Simulation summary

At the DFT (r2SCAN) level, YRhP (P63/mmc) shows a density of 6.65 g/cm3 and a DOS(E_F) of 0.58 per eV per atom. According to DFT (r2SCAN), LaPd2As2 (P4/mmm) has a volume per atom of 20 Å³ per atom. At the r²SCAN+rVV10 level, Na2Mn3O4 (C2/m) shows a magnetization M of 0.0 μB/atom. At the DFT (r2SCAN) level, monoclinic Rh6Mn5Hf (C2/m, no. 12) shows a density of 10.22 g/cm3, an energy relative to competing phases of -3 meV/atom, a cohesive energy per atom of 5.18 eV atom⁻¹ and a DOS(E_F) of 0.60 per eV per atom. At the DFT (r2SCAN) level, tetragonal Be2YLiO4 (I-4, no. 82) shows a volume per atom of 9 Å³ per atom. According to DFT (r2SCAN), bridgmanite (magnesium metasilicate) has a modulus of rigidity (G) of 177 GPa and a Young modulus of 432 GPa. Experiment gives it a shear modulus of 175 GPa (perovskite, 298 K). Experiment gives MgSiO3 (phase not stated) a Young's modulus of 90 GPa (ceramic). According to DFT-PBE, tetragonal PdRb2I2Br4 (I4/mmm, no. 139) has a density of 4.32 g/cm3, an energy relative to competing phases of 17 meV/atom and a cohesive energy per atom of 2.41 eV atom⁻¹. According to DD-r²SCANH with spin-orbit coupling, monoclinic TaHf2LuO8 (P2, no. 3) has a computed band gap of 6.3 eV. According to r²SCAN+U, monoclinic Fe3NiLi4O8 (C2/m, no. 12) has a magnetization M of 0.0 μB/atom. At the r²SCAN+U level, Rh2O3(II)-type ferric oxide shows a volume per atom of 10 Å³ per atom. When Fe2O3 (R-3c) is measured, the volume is 10.04 Å³/atom (diffraction). At the spin-polarised G₀W₀@HSE06 (with PBE+U's spin-orbit coupling added) level, tetragonal chromium arsenate (CrAsO4) (I41md, no. 109) (start: HSE06) shows a SOC-corrected G₀W₀ bandgap (HSE06 starting point) of 2.60 eV, a conduction band edge spin splitting (HSE06+G0W0 with SOC) of 0.00 eV and an onset of unoccupied d states measured from E_C (G0W0+SOC, HSE06 starting point) of 2.44 eV. According to DFT-PBE, UNpSe5 (P42mc) has a volume per atom of 23 Å³ per atom. According to DFT-PBE, orthorhombic ScMgYO4 (Cmc21, no. 36) has a computed band gap of 3.1 eV. At the DFT (r2SCAN) level, trigonal Ag3CsS2 (P-3m1, no. 164) shows a density of 4.59 g/cm3, an energy relative to competing phases of -35 meV/atom and a cohesive energy per atom of 3.07 eV atom⁻¹. According to r²SCAN+D4, beta-bismuth monoiodide has a volume per atom of 41 Å³ per atom. Measurements on it find a volume of 39.78 Å³/atom (diffraction). According to DFT (r2SCAN), orthorhombic Os2FeAs6 (Pnnm, no. 58) has a volume per atom of 16 Å³ per atom. At the r²SCAN+U level, trigonal Co2SrTeO6 (P-31c, no. 163) shows a computed minimum direct band gap of 2.34 eV. At the DFT-PBE level, cubic Al3Pt3Si4 (Im-3m, no. 229) shows a volume per atom of 16 Å³ per atom. At the r²SCAN+U level, orthorhombic Cr10Sr3O16 (Pmm2, no. 25) shows a formation energy of -2.4 eV atom⁻¹. According to DFT (r2SCAN), orthorhombic Ni2VB4 (Immm, no. 71) has a formation energy of -0.5 eV atom⁻¹. At the DFT (r2SCAN) level, trigonal La2Cm4O9 (P31m, no. 157) shows a formation energy of -3.6 eV atom⁻¹. According to DFT-PBE, monoclinic CoLi2GeO4 (Pc, no. 7) has a formation energy of -1.6 eV atom⁻¹. According to DFT (r2SCAN), tetragonal SnHfBa2O6 (P4/mmm, no. 123) has a density of 7.74 g/cm3 and a cohesive energy per atom of 6.15 eV atom⁻¹. According to r²SCAN+rVV10 with independent particles and HSE06's gap, at 589 nm, hexagonal LuTlF6 (P-6, no. 174) (gap: HSE06, wavelength: 589, thickness: 500) has a n at 589 nm (for ħω < direct E_g) of 1.66 and a birefringence at 589 nm (if below the direct band gap) of 0.027.